DFT results

| Formula | Symmetry | Case | experimental value | Method | Remark | Result |
|---|---|---|---|---|---|---|
| B2 RuAl | - | - | volume 13.39 Å³/atom (diffraction) | DFT (PBEsol) | - | volume 13.2 Å³/atom |
| SnGeSe$_{2}$ | Pmc2$_{1}$ | -1.5% biaxial strain in the (001) plane | - | HSE06@PBE | - | computed smallest direct gap 1.228 eV |
| hcp Pd | P63/mmc | - | - | DFT (r2SCAN) | without LO-TO splitting | highest zone-center phonon 213 cm-1 |
| intermetallic TiMo | Cmmm | +1% uniaxial strain along [010] | - | DFT (PBE) | - | lowest optical phonon at the zone centre (negative if imaginary) 165.7 cm⁻¹ |
| CuBiSbCl | R3m | at 1 GPa | - | DFT (PBE) | - | volume 30.4 Å³/atom |
| Zn2Sn3O8 | P63mc | -3% biaxial strain in the (0001) plane | - | HSE06@PBE | - | computed band gap 3.48 eV |
| tungsten carbide (WC) | Fm-3m | on the lattice of TaC | - | DFT (PBE) | - | density of states within about 0.2 eV of the Fermi level 0.585 states/eV per atom |
| cadmium mercury telluride (CdHgTe$_{2}$) | P3m1 | at 4 GPa | - | DFT (r2SCAN) | - | lowest optical phonon at the zone centre (negative if imaginary) 10.96 cm⁻¹ |
| hafnium titanium vanadium nitride (HfTi$_{2}$V$_{2}$N$_{5}$) | R3m | - | - | MACE-MPA-0 (machine-learned potential) | without LO-TO splitting | highest zone-center phonon 528 cm-1 |
| SiCl$_{3}$ | C2/m | - | - | r²SCAN+D3(BJ) | without LO-TO splitting | highest zone-center phonon 620 cm-1 |
| indium gallium arsenide (In$_{4}$GaAs$_{5}$) | R3m | at 2 GPa | - | DFT (PBEsol) | - | lattice constant a 4.203 Å; lattice constant c 51.54 Å; density 5.709 g/cm³; mean distance to the nearest neighbour 2.552 Å; shortest distance from Ga to its first shell of neighbours 2.431 Å; longest distance from Ga to its first shell of neighbours 2.526 Å |
| copper aluminum iodide (CuAlI$_{4}$) | - | freestanding sheet, +0.5% biaxial strain in its plane | - | DFT (PBE) | - | electron affinity 4.22 eV |
| Sn$_{3}$Ge$_{3}$N$_{8}$ | Pm | +3% biaxial strain in the (001) plane | - | DFT (PBEsol) | - | volume 14.7 Å³/atom |
| potassium tin antimonide (KSnSb) | P6$_{3}$mc | - | a = 4.359, c = 13.15 Å (experimental value quoted from Lii and Haushalter) | DFT (PBEsol) | - | lattice constant a 4.377 Å; lattice constant c 12.97 Å; density 4.313 g/cm³; mean distance to the nearest neighbour 3.107 Å |
| TiTaW2Mo4 | P4/mmm | - | - | vdW-DF2 | - | density of states within about 0.2 eV of the Fermi level 0.641 states/eV per atom |
| intermetallic Co$_{3}$Ag$_{3}$Al$_{2}$ | Fmmm | - | - | EAM (force field) | - | lowest optical phonon at the zone centre (negative if imaginary) 63.62 cm⁻¹ |
| tantalum tungsten carbide (TaW$_{3}$C$_{2}$) | P6$_{3}$/mmc | -1.5% biaxial strain in the (10-10) plane | - | DFT (PBEsol) | - | lattice constant a 3.029 Å; lattice constant c 19.28 Å; density 16.67 g/cm³; mean distance to the nearest neighbour 2.224 Å; shortest distance from C to its first shell of neighbours 2.079 Å; longest distance from C to its first shell of neighbours 2.180 Å |
| strontium hafnium telluride (SrHfTe$_{6}$) | - | freestanding sheet | - | DFT (PBE) | doubtful | work function 4.30 eV |
| CoTa2 | Fm-3m | on the lattice of CoCu2 | - | RPBE | - | magnetic moment 0.04 μB/atom |
| intermetallic SrHfPt$_{2}$ | Amm2 | - | - | vdW-DF-C09 | - | density of states within about 0.2 eV of the Fermi level 0.497 states/eV per atom; mean Fermi velocity 4.562 10⁵ m/s |
| Ag$_{9}$InGeBi | P3m1 | - | - | PET-OMAD-S (machine-learned potential) | - | lowest optical phonon at the zone centre (negative if imaginary) 40.76 cm⁻¹ |
| TaNb$_{3}$C$_{2}$N$_{2}$ | C2/m | +3% biaxial strain in the (100) plane | - | DFT (PBE) | - | longest distance from Nb to its first shell of neighbours 2.309 Å; strain normal to the (100) plane -2.423 % |
| orthorhombic CsAgCl$_{2}$ | - | - | - | DFT (PBEsol) | - | formation energy -1.25 eV/atom |
| lead magnesium selenide (PbMg$_{2}$Se$_{3}$) | P-3m1 | - | - | LDA (VWN)+SOC | - | computed band gap 0.73 eV |
| FeIrPt2 | Fm-3m | on the lattice of FeIrNi2 | - | WC | - | magnetic moment 0.64 μB/atom |
| B2 WMo | Pm-3m | -4.5% uniaxial strain along [111] | - | PET-OMAD-S (machine-learned potential) | without LO-TO splitting | highest zone-center phonon 213 cm-1 |
| B$_{4}$SbAs$_{2}$P | P-42m | - | - | mBJ | - | computed band gap 1.44 eV |
| PbGeZrTiO$_{6}$ | Pmm2 | - | - | MACE-MPA-0 (machine-learned potential) | doubtful: it relaxed to a cell whose proportions differ from the given one's by over 8% | lowest optical phonon at the zone centre (negative if imaginary) -79.74 cm⁻¹ |
| Sn$_{5}$C$_{3}$Ge$_{2}$ | P3m1 | - | - | DFT (PBEsol) | - | computed band gap 0.00 eV |
| mercury lead telluride (HgPbTe$_{2}$) | P4/mmm | - | - | DFT (r2SCAN) | doubtful: it includes the strain energy of another functional's geometry | formation energy -0.23 eV/atom |
| indium aluminum arsenide (In$_{2}$AlAs$_{3}$) | P-3m1 | - | - | DFT (PBEsol) | - | density 6.307 g/cm³; mean distance to the nearest neighbour 2.726 Å; lattice constant a 3.915 Å; lattice constant c 9.548 Å; mean distance from the As site to its 6 nearest neighbours 2.767 Å |
| Ge$_{2}$SbGaTe$_{5}$ | P3m1 | - | - | rVV10 | - | volume 30.0 Å³/atom |